Simulation summary

Within r²SCAN, MgSnN2 in P3m1, trigonal (20 GPa) is found to have a calculated energy band gap of 0.57 eV. In experiments on MgSnN2 (alloy, Fm-3m) at ambient pressure, the band gap is 2.3 eV.

Within GGA-PBEsol, rutile HfO2 (+1.5% biaxial strain parallel to (001)) is found to have a calculated energy band gap of 3.71 eV. Experimentally, unstrained HfO2 (phase not stated) has a band gap of 5.8 eV.

Within PBE+D4, BaCdF2Cl2 in R-3m, rhombohedral (at the lattice parameters of BaHgF2Cl2) is found to have a calculated energy band gap of 2.74 eV.

PdSeS in Pca2_1, orthorhombic (-1.5% [010] uniaxial strain) was studied in GGA-PBE, where its calculated energy band gap equals 0.00 eV. Measurements on unstrained PdSeS (PdS2 type) find a band gap of 0.65 eV.

LaGaO3 in I4/mcm, tetragonal was studied in GGA-PBE, where its calculated energy band gap equals 3.55 eV. Experimentally, LaGaO3 (Pnma) has a band gap of 4.4 eV.

Within GGA-PBE, hexagonal CrSi2 is found to have a calculated energy band gap of 0.35 eV. In experiments on it, the band gap is 0.3 eV (approximate value).

Within HSE06@PBE, InGaO3 in R-3, rhombohedral is found to have a calculated energy band gap of 3.28 eV. In experiments on InGaO3 (β-Ga2O3 type, C2/m), the band gap is 3.3 eV (approximate).

Within HSEsol, Si5Ge3 in P-43m, cubic is found to have a calculated energy band gap of 0.99 eV.